How well do first-principles methods describe La3Ge3Br2 (C2/m)?

### Volume
| source | value | notes |
|---|---|---|
| r2SCAN+rVV10 | 27.24 Å³/atom | calculated |
| DFT (PBE) | 27.86 Å³/atom | calculated |
| experiment | 27.17 Å³/atom | diffraction |